Within r²SCAN+SOC, orthorhombic Sc₂Cu₄Al₅Ga intermetallic in Cmmm, orthorhombic is found to have a density of states within about 0.4 eV of the Fermi level of 0.278 states/eV per atom and an energy of mixing from ScCu2Al3 and ScCu2Ga3 in the P6/mmm structure of -7.338 meV/atom.

Within GGA-PBEsol, the (110) surface of Ag2Cu3Al in P2/m (9.4 Å film) is found to have a surface energy of 1.33 J/m2.

A 2D slab of monoclinic hafnium zirconium titanium selenide Hf₂ZrTiSe₈ in C2/m, monoclinic (1 layer) was studied in HSE06+D3, where its ionization energy equals 5.95 eV.

Within r²SCAN+rVV10, tetragonal MnPd₁₂Au₃ intermetallic in P4/mmm, tetragonal is found to have a density of states within about 0.4 eV of the Fermi level of 1.014 states/eV per atom and a largest spin moment on one atom of 4.267 μB.

Within optB88-vdW, a neutral native Ti interstitial in tetragonal barium titanium oxide Ba₂Ti₂O₅ in P4/mmm, tetragonal (36-atom cell) is found to have a density of states within about 0.4 eV of the Fermi level of 0.421 states/eV per atom.

monoclinic Si₄CSn₂Ge in Cm, monoclinic was studied in HSE06 hybrid DFT (remark: doubtful: the cell and its end members may not have kept one structure), where its energy of mixing from Si4CGe3 and Si4CSn3 in the Cm structure equals 145.5 meV/atom.

A (100)-oriented film of YPd₂Au₈ intermetallic (about 7 Å thick (on the ordered crystal's own axes), with Cu for the outermost Au) was studied in HISS, where its computed band gap equals 0.00 eV.

Within HSE06 hybrid DFT, TiPd3 in I4/mmm is found to have a density of states within about 0.4 eV of the Fermi level of 0.347 states/eV per atom.

Within mBEEF, wolframite-type nickel molybdate (remark: not the ground state) is found to have a computed widest gap near the Fermi level of 1.265 eV and a computed gap between filled and empty levels of 1.265 eV. In the lab, it shows a band gap of 1.7 eV (polycrystal, 295 K, optical reflectance edge).

Ga replacing Sn in tetragonal HfNi₆Sn intermetallic in P4/mmm, tetragonal (1 in 4) was studied in r2SCAN meta-GGA, where its lattice constant a equals 3.684 Å, its lattice constant c equals 7.296 Å, its mean distance from the doped site to its 12 nearest neighbours equals 2.547 Å and its change in volume per atom equals -1.445 %.

hexagonal Co₄NiCu intermetallic in P6̄, hexagonal was studied in r2SCAN meta-GGA, where its lattice constant a equals 4.293 Å and its lattice constant c equals 4.057 Å.

Within HISS, the (010) surface of CaCuBi in Pnma (11.5 Å film) is found to have a computed band gap of 0.38 eV.